First-principles data

1. palmierite-type strontium orthophosphate: PBEsol ΔSCF, scaled to measurement estimated energy of Ce³⁺'s lowest 4f-5d absorption 4.39 eV
2. Sr4Zr3O10 (Pbca): r2SCAN+U ΔSCF, scaled to measurement estimated energy of Ce³⁺'s lowest 4f-5d absorption 3.29 eV
3. LaYO2(O2) (Cm): r2SCAN+U ΔSCF, scaled to measurement estimated energy of Ce³⁺'s lowest 4f-5d absorption 2.98 eV
4. Na3GdI2Br4 (P21/c): r2SCAN+U ΔSCF, scaled to measurement estimated energy of Ce³⁺'s lowest 4f-5d absorption 3.34 eV
5. BaSrSiS4 (Pnma): r2SCAN+U ΔSCF, scaled to measurement estimated energy of Ce³⁺'s lowest 4f-5d absorption 3.23 eV
6. NaLuCl4 (Pbcn): PBEsol ΔSCF, scaled to measurement estimated energy of Ce³⁺'s lowest 4f-5d absorption 3.65 eV
7. monoclinic strontium orthosilicate: PBEsol ΔSCF, scaled to measurement estimated energy of Ce³⁺'s lowest 4f-5d absorption 3.55 eV
8. Ba2ZnF6 (I4/mmm): r2SCAN+U ΔSCF, scaled to measurement estimated energy of Ce³⁺'s lowest 4f-5d absorption 4.06 eV